ordered Sc₀.₅In₀.₅N in C2/m, monoclinic, +3% equibiaxial strain in (001), other strain components zero / DFT (PBEsol) / calculated band gap Eg: 0.90 eV
niobium monophosphide in I4₁md, tetragonal / DFT (PBEsol) / Hill-averaged shear modulus GH: 108.2 GPa / VRH-averaged elastic modulus E: 275.6 GPa / single-crystal elastic constant C11: 345.9 GPa / single-crystal elastic constant C12: 168.3 GPa / single-crystal elastic constant C13: 139.0 GPa / single-crystal elastic constant C33: 264.7 GPa [experiment: C11 350 GPa (tetragonal non-centrosymmetric, single crystal, 77 K, ultrasound pulse-echo), C33 280 GPa (tetragonal, 1.8 K, ultrasound pulse-echo with density)]
HfGeSi₂O₈ in Imm2, orthorhombic, P = 10 GPa / AM05 / orientationally averaged effective hole mass (harmonic average): 1.519 mₑ
orthorhombic tridymite (silicon(IV) oxide) in C222₁, orthorhombic, uniaxial strain ε = -0.75% along [100] / DFT (PBE) / average volume per atom: 15.5 Å^3/atom [experiment: unstrained SiO2 (C2221): volume 15.08 Å³/atom (diffraction)]
SnSi5C6 in P3m1, +2.4% uniaxial strain along [0001], other dimensions held / PBE0@PBE / calculated Eg^dir: 3.758 eV
ordered CsGeCl₁.₅Br₁.₅ in P4̄m2, tetragonal / HSE06 hybrid DFT / calculated Eg^dir: 1.575 eV
ordered Sn₁.₅Ge₁.₅Pb₂ in Imm2, orthorhombic / LAK / formation energy: 0.13 eV per atom
NaAuCo2O3 in P212121 / r2SCAN meta-GGA / magnetization M: 0.00 μ_B/atom
Ca-Zr-Mn-Bi compound Ca₂ZrMnBi₄ in P4̄m2, tetragonal / DFT (PBEsol) / formation energy: -0.39 eV per atom
hafnium(IV) silicate in F4̄3m, cubic / DFT-LDA / calculated band gap Eg: 4.73 eV [experiment: HfSiO4 (amorphous): band gap 6.0 eV]
Pb3Hg2Te5 in C2/m / MACE-MPA-0 (machine-learned potential) / average volume per atom: 33.2 Å^3/atom
vanadium tin selenide VSnSe₄ in P3̄m1, trigonal, +2.25% equibiaxial strain in (0001), other strain components zero / PBE+D3(BJ) / magnetization M: 0.19 μ_B/atom
Ca₃Ag₃P₂Sb in P6̄, hexagonal, lattice parameters set to Ca₃Ag₃P₂As values / DFT (PBE) (remark: without LO-TO splitting) / ω_max(Γ): 252 cm⁻¹
Bi3Se4Br in C2/m, +1.6% uniaxial strain along [010], other dimensions held / GFN1-xTB (tight binding) / E(ε) − E(0): 1.974 meV/atom / σ_uniaxial (tensile > 0): 1.526 GPa
ordered W₀.₅Mo₀.₅S₀.₇₅Se₁.₂₅ in P3m1, trigonal, biaxially strained by -2% in the (0001) plane / PBE+D3(BJ) / lattice constant a: 3.166 Å / cell parameter along the c axis: 25.22 Å / ρ: 7.967 g/cm³ / mean NN distance: 2.458 Å / min. W–1NN distance: 2.403 Å / longest W bond length in the first coordination shell: 2.524 Å
strontium hafnium ruthenium oxide Sr₂HfRuO₆ in I4/m, tetragonal / DFT-LDA (remark: doubtful) / highest spin moment of any atom: 1.343 Bohr magnetons
FePd in P-6m2 / DFT (PBEsol) / in-plane Drude plasma frequency: 6.471 eV / c-axis Drude plasma frequency: 5.046 eV / ρ × λ (directional average): 8.266 10⁻¹⁶ Ω m² / resistivity–mean free path product in the basal plane: 7.175 10⁻¹⁶ Ω m² / ρ0 × λ (∥ c): 11.88 10⁻¹⁶ Ω m² / VRH Poisson's ratio: 0.331
SnPb₄SSe₄ in C2/m, monoclinic / PET-OMat-S (machine-learned potential) / lowest zone-centre optic mode frequency (negative when imaginary): 16.65 cm⁻¹
W-Cu compound WCu in P4/nmm, tetragonal, biaxially strained by -1.6% in the (100) plane / DFT (PBEsol) / average volume per atom: 13.7 Å^3/atom
lanthanum scandium germanide La₃ScGe₃ in P6̄m2, hexagonal, P = 4.5 GPa / LAK (remark: doubtful) / DOS near EF (about ±0.2 eV): 0.260 states/eV per atom
HfGeO4 in Cmmm / HSE06 hybrid DFT / calculated Eg^dir: 3.380 eV
Pt-Ag compound PtAg₄ in Im3̄m, cubic / r2SCAN meta-GGA / DOS near EF (about ±0.2 eV): 0.241 states/eV per atom
Ta2Nb2CrN5 in C2/m / DFT (PBEsol) / formation energy: -1.04 eV per atom
scandium iron selenide Sc₂FeSe₄ in Fd3̄m, cubic / DFT (PBE) / average volume per atom: 23.9 Å^3/atom
Pt-Fe compound PtFe in Pm3̄m, cubic / r2SCAN meta-GGA (remark: not the ground state) / average volume per atom: 14.2 Å^3/atom [experiment: PtFe (P4/mmm): volume 13.80 Å³/atom (diffraction)]
ordered Ga₂.₅Al₀.₅N₂As in P3m1, trigonal / DFT (PBEsol) / bulk modulus B0: 115 GPa
ordered Hf₀.₅Zr₀.₅O₂ in P4̄m2, tetragonal, uniaxial strain ε = -0.5% along [001] / GW (G0W0@PBE) / calculated Eg^dir: 5.907 eV
CdZn₂SeTe₂ in Cm, monoclinic / r2SCAN meta-GGA / me*: 0.11 mₑ
ordered In₀.₅Al₀.₅ScO₃ in R3, rhombohedral, biaxially strained by +1.5% in the (0001) plane / DFT-LDA / calculated band gap Eg: 3.40 eV
calcite-type GaBO3 in R-3c / PET-OMat-S (machine-learned potential) / average volume per atom: 8.9 Å^3/atom [experiment: volume 8.53 Å³/atom (100 K, diffraction)]
hafnium vanadium nitride Hf₂VN₃ in P2/m, monoclinic, +2.4% equibiaxial strain in (001), other strain components zero / DFT (PBEsol) / magnetization M: 0.27 μ_B/atom
Hf₂Zr₂C₃N in R3̄m, rhombohedral / PET-OMat-S (machine-learned potential) / average volume per atom: 12.6 Å^3/atom